Computed values

GeAs₂S₂Te₂ (space group Cm) (pressure: 6 GPa) was studied in DFT (LDA), where its volume equals 21.4 Å³ per atom.

As measured, YTaO4 (P2/c) has an optical gap of 5.1 eV (at an unstated temperature, from absorption and luminescence, on a powder). yttrium tantalate (YTaO₄) (space group P2/c) was studied in DFT-PBE, where its theoretical band gap equals 4.04 eV.

Within RPBE, CdMnTi2O6 (space group R-3) (R-3 order with 100% unlike pairs) is found to have a largest spin moment on one atom of 4.484 μB and an energy relative to the R3 order of 3.506 meV/atom.

ordered Sc₀.₆In₀.₄N (space group I4/mmm) ((001) biaxial strain, ε = -1%) was studied in DFT-PBEsol, where its energy relative to the unstrained cell equals 3.029 meV/atom and its mean in-plane stress, positive in tension equals -4.032 GPa.